Calculations on Hf3Ge2 (P4/mbm) (external pressure of 2.5 GPa) with r2SCAN meta-GGA yield a mean atomic volume of 18 A^3/atom. Calculations on CaSn2S3 (I4/mmm) with r2SCAN meta-GGA yield a mean atomic volume of 24 A^3/atom. With r2SCAN meta-GGA, we obtain for Ru2Nb2C3 (C2/m) (-1% biaxial strain in the (010) plane) a mean atomic volume of 12 A^3/atom. With rMS-RPBEl, we obtain for NiAgCu2In2 (P3m1) a mean atomic volume of 15 A^3/atom. In experiments on unstrained CaSiO3 (P-1), the volume is 13.23 Å³/atom (diffraction). Calculations on davemaoite (CaSiO3) (Pm-3m) (-2.25% equibiaxial strain in (001)) with DFT (PBEsol) yield a mean atomic volume of 9 A^3/atom. Calculations on NaBiTi2O6 (R3) (+2.4% equibiaxial strain in (0001)) with DFT (PBEsol) yield a mean atomic volume of 12 A^3/atom. When unstrained Li2BaSiO4 (P63cm) is measured, the volume is 12.55 Å³/atom (298 K, diffraction). With rigid-ion Morse (force field), we obtain for Li2BaSiO4 (I-42m) (+2% equibiaxial strain in (100)) a mean atomic volume of 13 A^3/atom. With r²SCAN+rVV10, we obtain for Ni2Ag2In5Bi (P3m1) a mean atomic volume of 21 A^3/atom. With r²SCAN+D4, we obtain for In3Ga3NP4As (P1) a mean atomic volume of 21 A^3/atom. Calculations on Fe2Pd9Bi (I4/mmm) with DFT (PBEsol) (remark: not the ground state) yield a mean atomic volume of 15 A^3/atom. With HSE06 hybrid DFT, we obtain for Pb2Sn2SeS3 (Cmmm) (-0.5% uniaxial strain along [001]) a mean atomic volume of 26 A^3/atom. Experimentally, IrSn2 (Fm-3m) has a volume of 21.22 Å³/atom (diffraction). With MS2, we obtain for IrSn2 (Fm-3m) a mean atomic volume of 21 A^3/atom. Calculations on Ga2Al4As3Sb3 (P3m1) with PET-OMAD-S+D3(BJ) (machine-learned potential) yield a mean atomic volume of 25 A^3/atom. With DFT (PBEsol), we obtain for Cd4Pb3S6Se (R3m) a mean atomic volume of 29 A^3/atom. When NbN (P63/mmc) at ambient pressure is measured, the volume is 10.55 Å³/atom (diffraction). Calculations on anti-NiAs-type NbN (external pressure of 1.5 GPa) with MS0 yield a mean atomic volume of 11 A^3/atom. Calculations on TiNb2Ru4Al (R-3m) (-2% equibiaxial strain in (0001)) with HSE06 hybrid DFT yield a mean atomic volume of 14 A^3/atom. With r2SCAN meta-GGA, we obtain for ZrCoNi2Al4 (P4/mmm) a mean atomic volume of 14 A^3/atom. Calculations on FeTlAl (I4mm) with PET-OMat-S (machine-learned potential) yield a mean atomic volume of 17 A^3/atom. When C6H6N2O5 (P21/c) at ambient pressure is measured, the volume is 10.14 Å³/atom (150 K, diffraction). With rVV10, we obtain for C6H6N2O5 (P21/c) (external pressure of 2 GPa) a mean atomic volume of 9 A^3/atom. Calculations on La5P4Sb (R-3m) with DFT (PBEsol) yield a mean atomic volume of 28 A^3/atom. When unstrained Ca3SiO (Pnma) is measured, the volume is 20.98 Å³/atom (diffraction). Calculations on Ca3SiO (Pnma) (+1% equibiaxial strain in (010)) with DFT (PBEsol) yield a mean atomic volume of 21 A^3/atom. With r²SCAN+rVV10, we obtain for CsCl-type CoSi (Pm-3m) (-4.5% equibiaxial strain in (001)) a mean atomic volume of 10 A^3/atom. With DFT (PBEsol), we obtain for SrMnRhAs2 (F222) a mean atomic volume of 19 A^3/atom. With SevenNet-l3i5 (machine-learned potential), we obtain for Ru2NiSnSi2 (P4/mmm) (remark: doubtful: it relaxed to a cell whose proportions differ from the given one's by over 8%) a mean atomic volume of 14 A^3/atom.